Simulation summary

Na<sub>2</sub>Li<sub>3</sub>B<sub>5</sub>O<sub>10</sub> (P2<sub>1</sub>/c, no. 14); r2SCAN meta-GGA; E<sub>f</sub> -2.48 eV per atom
RbNaLi<sub>3</sub>Br<sub>5</sub> (P2<sub>1</sub>, no. 4); DFT (PBE); E<sub>f</sub> -1.59 eV per atom
PrMgAl (P-62m, no. 189); DFT (PBE); E<sub>f</sub> -0.31 eV per atom
SiP2O7 (P21/c); r2SCAN meta-GGA; E<sub>f</sub> -2.44 eV per atom
BaCu<sub>5</sub>Sb<sub>3</sub> (Cmcm, no. 63); r2SCAN meta-GGA; E<sub>f</sub> -0.26 eV per atom
BaSb<sub>2</sub>O<sub>4</sub> (P-1, no. 2); r²SCAN+rVV10; E<sub>f</sub> -1.97 eV per atom
Tl2AuNbO4 (#8); r²SCAN+rVV10; E<sub>f</sub> -1.53 eV per atom
NiTi<sub>2</sub>S<sub>4</sub> (C2/m, no. 12); DFT (PBE); E<sub>f</sub> -1.17 eV per atom
Sc2GaAl (Fm-3m); r2SCAN meta-GGA; E<sub>f</sub> -0.53 eV per atom
Hf<sub>2</sub>Cr<sub>3</sub>Re (P6<sub>3</sub>/mmc, no. 194); r2SCAN meta-GGA; E<sub>f</sub> -0.09 eV per atom
CsMo<sub>2</sub>FeAs<sub>3</sub> (P2<sub>1</sub>/m, no. 11); r²SCAN+rVV10; E<sub>f</sub> -0.28 eV per atom
Ti<sub>3</sub>V<sub>2</sub>F<sub>15</sub> (P2/m, no. 10); r²SCAN+U; E<sub>f</sub> -3.48 eV per atom
Zr4MoSiB2 (I4/mcm); r2SCAN meta-GGA; E<sub>f</sub> -0.69 eV per atom
IrGa<sub>3</sub> (P4<sub>2</sub>/mnm, no. 136); r2SCAN meta-GGA; E<sub>f</sub> -0.38 eV per atom [measured: formation enthalpy = -165 kJ/mol, or -0.427 eV/atom (298 K, direct synthesis calorimetry)]
CaMg<sub>2</sub>InN<sub>3</sub> (P3m1, no. 156); r2SCAN meta-GGA; E<sub>f</sub> -0.74 eV per atom
CsLa3O4F2 (P-3m1); HSE06 hybrid DFT; E<sub>f</sub> -3.45 eV per atom
YNi<sub>4</sub>CuSi<sub>3</sub> (Cmcm, no. 63); r2SCAN meta-GGA; E<sub>f</sub> -0.31 eV per atom
LiYF<sub>4</sub> (I4<sub>1</sub>/a, no. 88); r²SCAN+rVV10; E<sub>f</sub> -4.09 eV per atom
Cr<sub>2</sub>TiN<sub>3</sub> (Immm, no. 71); DFT (PBE); E<sub>f</sub> -0.86 eV per atom
InTaOBr<sub>4</sub> (C2, no. 5); HSE06+D3; E<sub>f</sub> -1.29 eV per atom
Co<sub>2</sub>Th<sub>3</sub>Te<sub>4</sub> (I-42d, no. 122); DFT (PBE); E<sub>f</sub> -0.88 eV per atom
CuFe<sub>2</sub>TiO<sub>6</sub> (P1, no. 1); r²SCAN+U; E<sub>f</sub> -1.94 eV per atom
VCl2 (Pmma); r²SCAN+U; E<sub>f</sub> -1.46 eV per atom [measured: VCl2 (P-3m1): formation enthalpy = -452 kJ/mol, or -1.56 eV/atom (298 K)]
NiSn (P6/mmm); DFT (PBE); E<sub>f</sub> -0.21 eV per atom [measured: NiSn (phase not stated): formation enthalpy = -62.7 kJ/mol (298 K)]